Computed values

crystal & space group & system & measured & theory & remark & result \\
\hline
beta-zinc metaphosphate & - & - & volume 13.17 Å³/atom (293 K, diffraction) & r2SCAN+rVV10 & - & volume 12.8 Å³/atom \\
ordered Rb0.8K0.2Au & #87 & - & - & PBE & - & density 5.13 g/cm³; energy above competing phases 23 meV/atom; cohesive energy 2.17 eV/atom \\
chalcopyrite copper gallium telluride & #122 & - & density 5.99 g/cm³ (chalcopyrite) & PBEsol & - & density 6.03 g/cm³ \\
Cs3FeCl5 & Cmcm & - & - & r2SCAN+U+rVV10 & - & formation energy -1.93 eV/atom \\
delafossite CuTaN2 & R-3m & - & - & r2SCAN+D4 & - & formation energy -0.74 eV/atom \\
SnIF & #62 & - & - & r2SCAN+rVV10 & - & density 5.44 g/cm³; energy above competing phases 24 meV/atom; cohesive energy 3.40 eV/atom \\
Cs3Ru2O8 & #166 & double counting: following, kelvin: 600 & - & PBEsol+DMFT at 600 K & - & magnetic ions' share of the states at the poorer edge of the gap by DMFT, taken as 0 if there is no gap or a wide band sets it 0.0 % \\
Al3PSe3 & #6 & - & - & DD-RSH-CAM with spin-orbit coupling & - & calculated band gap 2.48 eV \\
dilithium molybdate (Li2MoO4) & #7 & non-spin-polarized & Li2MoO4 (R-3): density 3.03 g/cm³ (single crystal) & r²SCAN & - & density 3.10 g/cm³; cohesive energy 5.17 eV/atom \\
bismuthinite (bismuth(III) sulfide) & #62 & - & electronic permittivity 10.9 (orthorhombic) & r²SCAN & - & electronic permittivity by r2SCAN 10.94 \\
ScGa & #141 & - & ScGa (Cmcm): volume 19.98 Å³/atom (diffraction) & PBE & - & volume 20.2 Å³/atom \\
ScCo2P & #225 & - & - & r2SCAN+rVV10 & - & volume 12.1 Å³/atom \\
BaHfTe3 & #194 & - & - & r²SCAN & - & net magnetic moment 0.00 μB/atom \\
stannite copper cadmium tin selenide & #121 & - & - & PBE & - & formation energy -0.37 eV/atom \\
Re3S4Br & P-1 & - & - & PBE & - & formation energy -0.57 eV/atom \\
Zn2SnSeS3 & #8 & - & - & HSE06 & - & formation energy -0.68 eV/atom \\
KIOF4 & #11 & - & - & HSE06 & - & calculated band gap 6.70 eV \\
Bi2CuFeO6 & #146 & - & - & r2SCAN+U & - & density 8.70 g/cm³; energy above competing phases 40 meV/atom \\
VMo3Ni2B4 & #25 & - & - & r²SCAN & - & bulk modulus 306 GPa \\
CsCd2ScTe4 & #156 & - & - & HSE06 & - & calculated band gap 1.82 eV \\
OsGe4P4 & #1 & compare: mixture & - & RPBE against the same mixture & - & energy in RPBE above the mixture of its competing phases 46 meV per atom \\
Mg3Sc2Si3O12 & #230 & - & - & DD-r2SCANH & - & calculated band gap 8.23 eV \\
TlAuS2 & #58 & - & - & r²SCAN & - & volume 26.5 Å³/atom \\
CaV(BO3)2 & P-1 & - & - & r²SCAN & the magnetic order is undecided & net magnetic moment 0.10 μB/atom \\
ordered ScIn0.5Ga0.5 & #225 & - & - & r²SCAN & - & volume 20.6 Å³/atom \\
MnW2O7 & R-3 & - & - & PBE & - & net magnetic moment 0.00 μB/atom \\
UCoNiSi2 & P4/nmm & - & - & r²SCAN & - & net magnetic moment 0.12 μB/atom \\
VCl4 & P2/m & double counting: following, kelvin: 600 & - & PBEsol+DMFT at 600 K & - & magnetic ions' share of the states at the poorer edge of that gap 75 % \\
ZrFeAs & #62 & - & - & r²SCAN & - & density 7.67 g/cm³; energy above competing phases 117 meV/atom; cohesive energy 5.18 eV/atom; states at Fermi level 0.34 per eV per atom \\
SrLa2Ga2O7 & #139 & - & - & PBE0 & - & formation energy -2.83 eV/atom \\
BaGe2S5 & #227 & - & - & DD-r2SCANH with spin-orbit coupling & - & calculated band gap 4.12 eV \\
Zn2SiS4 & #26 & - & - & r²SCAN & - & density 3.29 g/cm³; energy above competing phases 9 meV/atom; cohesive energy 3.65 eV/atom \\